We ran r²SCAN+U on nickel dichromate (P21) and found that its largest atomic magnetic moment is 1.67 μ_B, its magnetic polarization J is 0.00 T and its energy of the lowest non-ferromagnetic order relative to the ferromagnetic state is -2 meV per magnetic atom.

We ran PBEsol, harmonic on Pb2CdF6 (P-62m) and found that its lowest Γ-point optical phonon frequency (PBEsol, negative if imaginary) is 31 cm^-1, its PBEsol maximum zone-center phonon frequency without the nonanalytic term is 390 cm^-1, its PBEsol-calculated frequency of the lowest-lying cell-doubling phonon (negative for an unstable mode) is -75 cm^-1, its largest imaginary phonon frequency from PBEsol (shown as negative, 0 if none) is -75 cm^-1 and its highest phonon frequency calculated with PBEsol is 390 cm^-1.

We ran DFT (r2SCAN) on La2ThAl3 (P63/mmc) and found that its ΔHf is -0.33 eV atom⁻¹.

We ran DFT (r2SCAN) on SrBiRuO6 (P-31m) and found that its total magnetic moment per atom is 0.00 Bohr magnetons per atom.

When CsBaNiO3 (P21/m) is calculated with r²SCAN+U, the average volume per atom is 19.7 A^3/atom.

When iron(II) molybdate (I41/a) is calculated with DFT (r2SCAN), the ΔHf is -1.82 eV atom⁻¹. In the lab, FeMoO4 (C2/m) shows a formation enthalpy of -1060 kJ/mol, or -1.831 eV/atom (298 K, Kubaschewski's thermochemical tables).

When ScRhBi (P-62m) is calculated with DFT (r2SCAN), the ΔHf is -0.69 eV atom⁻¹.

When UBe2C2 (P-3m1) is calculated with DFT (r2SCAN), the average volume per atom is 10.3 A^3/atom.

When CdP8Te (P2) is calculated with r²SCAN+rVV10, the total magnetic moment per atom is 0.00 Bohr magnetons per atom.

We ran r²SCAN+U on RbCoF4 (P4/mmm) and found that its total magnetic moment per atom is 0.00 Bohr magnetons per atom.

We ran derived from the RPA on formation and cohesion (on PBEsol's orbitals) on YCo2Si2 (I4/mmm) and found that its RPA heat of formation per unit mass is 1.421 kJ/g.

We ran DFT (r2SCAN) on CsGaF3 (Fm-3m) and found that its average volume per atom is 17.9 A^3/atom.